Simulation summary

Formula, Space group, Case, Theory, Remark, Result, observed
hexagonal-diamond Ge, -, -, r²SCAN, without LO-TO splitting, highest phonon wavenumber at q = 0 (without LO–TO splitting) 299 cm^-1, "highest zone-centre phonon 299 cm⁻¹ (4-layer polytype, powder, Raman)"
MoWSe6, "P4/mmm, No. 123", -, BLYP, doubtful, density of states within about 0.2 eV of the Fermi energy 0.721 states/eV per atom, -
Cu5Ca, "P6/mmm, No. 191", "(11-20) biaxial strain, ε = -0.5%", GGA-PBE, -, calculated VBM–CBM gap 0.0 eV, -
SiSn, "R3m, No. 160", -, GGA-PBEsol, -, lattice constant a 4.235 angstrom; lattice parameter c 93.57 angstrom; crystallographic density Dx 4.527 g/cm^3; mean nearest-neighbour (NN) spacing 2.593 angstrom; minimum nearest-neighbour distance for Sn 2.591 angstrom, -
MoW, "Cmmm, No. 65", -, GGA-PBE, -, average volume per atom 16 Å3/atom, -
Ni3CdO4, "P1, No. 1", -, PBE+U, -, net spin moment 0.0 μ_B/atom, -
InGa5P3Sb3, Cm, -, PET-OMat-S (machine-learned potential), -, E_f -0.2 eV atom⁻¹, -
GaP, -, 2D slab, HSE06@PBE, -, calculated VBM–CBM gap 2.1 eV, -
InTlClBr, "P4mm, No. 99", uniaxial [001] strain of +1%, GGA-PBEsol, -, calculated Eg^dir 1.693 eV, -
MoSi4C5, "P3m1, No. 156", uniaxial [11-20] strain of +2.4%, GFN1-xTB (tight binding), -, calculated VBM–CBM gap 0.0 eV, -
TlZr, "P4/nmm, No. 129", -, GGA-PBEsol, -, E_f 0.0 eV atom⁻¹, -
W3Nb2, "C2/m, No. 12", -, GGA-PBE, -, average volume per atom 17 Å3/atom, -
WHfO4, "P21, No. 4", "(001) in-plane biaxial strain of +3%, no out-of-plane cell relaxation", GGA-PBE, -, energy difference ΔE with respect to the unstrained lattice 28.55 meV per atom; ⟨σ∥⟩ (tension positive) 13.30 GPa, -
Cr2Tl, I4/mmm, -, SevenNet-0 (machine-learned potential), -, lowest ω_opt(Γ) (< 0 if imaginary) 85.59 cm^-1, -
Pb2Cs2Br5I, "Cmmm, No. 65", "(010) biaxial strain, ε = -0.8%", PET-OMat-S (machine-learned potential), -, energy difference ΔE with respect to the unstrained lattice 0.829 meV per atom; ⟨σ∥⟩ (tension positive) -0.374 GPa, -
moncheite (PtTe2), -, -, DFT-LDA, -, average volume per atom 24 Å3/atom, volume 24.43 Å³/atom (diffraction)
HgNI, "P21/c, No. 14", pressure: 4 GPa, HSE06@PBE, -, calculated Eg^dir 1.392 eV, -
MgZnSnO4, Pmma, -, GGA-PBE, -, average volume per atom 12 Å3/atom, -
CsRbGeI6, F-43m, -, GGA-PBEsol, -, crystallographic density Dx 4.912 g/cm^3; mean nearest-neighbour (NN) spacing 3.039 angstrom; lattice constant a 11.25 angstrom; Ge-site bond length averaged over the 6 nearest neighbours 2.771 angstrom, -
GeTe, -, 2D slab, WC, -, ionization energy 4.3 eV, -
Sn2CdMgO6, "R3, No. 146", -, mBJ, -, direction-averaged hole mass mh (harmonic mean) 2.529 m0, -
AlHf6SiC4, "P-6m2, No. 187", -, SCAN, -, density of states within about 0.4 eV of the Fermi energy 0.245 states/eV per atom, -
SnAg2F6, "P-31m, No. 162", -, GGA-PBE, doubtful, direction-averaged hole mass mh (harmonic mean) 3.038 m0, -
SnPbCa2O6, "C2/m, No. 12", -, MACE-MPA-0 (machine-learned potential), -, G_Hill 58.29 GPa; aggregate Young's modulus Y (VRH) 153.0 GPa, -